Formula; Symmetry; Case; expt.; Functional; Remark; Cell volume per atom [Å3/atom]
trigonal Ge2PbC3; P3m1, trigonal; -; -; DFT-LDA; -; 14
10H-ZnS; P63mc, hexagonal; started as P63mc (form 1); volume 19.76 Å³/atom (10-layer polytype, diffraction); Stillinger-Weber (force field); -; 20
rhombohedral Cs2Pb2Br3Cl3; R-3m, rhombohedral; -; -; DFT (PBEsol); -; 38
monoclinic SnGe; C2/m, monoclinic; +3% biaxial strain in the (010) plane; -; DFT (PBEsol); -; 23
CsCl-type LaMg; -; -; volume 31.05 Å³/atom (diffraction); DFT (PBEsol); -; 30
tetragonal GeSc2S2Te2; I-4m2, tetragonal; -; -; PET-MAD-S 1.6 (machine-learned potential); -; 25
trigonal Cs3BiSbBr9; P3m1, trigonal; +1.2% uniaxial strain along [1-100]; -; PET-OMAD-S (machine-learned potential); -; 38
rhombohedral PbCdSSe; R3m, rhombohedral; -; -; DFT (PBEsol); -; 31
rock-salt TiC; -; -; volume 10.13 Å³/atom (diffraction); optB88-vdW; -; 10
orthorhombic InNbS4; Cmmm, orthorhombic; at 8 GPa; -; DFT (PBEsol); -; 20
A15 Ti3Hg; -; -; volume 17.44 Å³/atom (diffraction); r2SCAN meta-GGA; -; 17
Nb3Ga2; P4/mbm; -; volume 16.77 Å³/atom (diffraction); PET-MAD-S 1.6 (machine-learned potential); -; 17
hexagonal TaC; P63/mmc, hexagonal; -; TaC (Fm-3m): volume 11.04 Å³/atom (diffraction); r2SCAN meta-GGA; -; 13
CoWP; Pnma; +3% biaxial strain in the (001) plane; -; WC; -; 12
h-BN; -; +2% uniaxial strain along [1-100]; unstrained BN (P63/mmc): volume 9.04 Å³/atom (diffraction); DFT-LDA; -; 9
orthorhombic WMoN2; Pmc21, orthorhombic; +3% biaxial strain in the (100) plane; -; r2SCAN meta-GGA; -; 11
cubic Cs2RbInF6; Fm-3m, cubic; -; -; PET-MAD-S 1.6 (machine-learned potential); -; 21
Pb2ZrTiO6; Pmm2; +0.8% biaxial strain in the (001) plane; -; DFT (PBEsol); -; 14
orthorhombic AlBN2; Amm2, orthorhombic; -; -; PBE+D3(BJ); -; 10
tetragonal TaVRu2; P4/mmm, tetragonal; -2.25% biaxial strain in the (001) plane; -; r2SCAN meta-GGA; -; 14
trigonal CdZnS2; P3m1, trigonal; -4.5% biaxial strain in the (0001) plane; -; DFT (PBE); -; 22
orthorhombic WMoO6; Cmm2, orthorhombic; at 6 GPa; -; DFT (PBE); -; 14
rhombohedral Mg2TiGeO6; R3, rhombohedral; -; -; MACE-MPA-0+D3(BJ) (machine-learned potential); -; 10
B2NAs; P-6m2; -; -; rev-vdW-DF2; -; 13
tetragonal Ru7Co; P4/mmm, tetragonal; -0.8% uniaxial strain along [001]; -; GFN1-xTB (tight binding); -; 13
cubic RbSb2; Fd-3m, cubic; -; -; PET-OMAD-S (machine-learned potential); -; 32
orthorhombic PdSeS; Pca21, orthorhombic; +0.75% biaxial strain in the (001) plane; -; rVV10; -; 22
tetragonal MgSnSe2; P4mm, tetragonal; -; -; DFT-LDA; -; 25
rhombohedral Mg4SnSe4Te; R3m, rhombohedral; -; -; vdW-DF-C09; -; 23
orthorhombic Cu4AgCl5; Immm, orthorhombic; -; -; PW91; doubtful: it relaxed to a cell whose proportions differ from the given one's by over 8%; 18
BiSb; R3m; -; -; MACE-MPA-0 (machine-learned potential); -; 35
trigonal InGaSb2; P3m1, trigonal; at 2 GPa; -; DFT-LDA; -; 30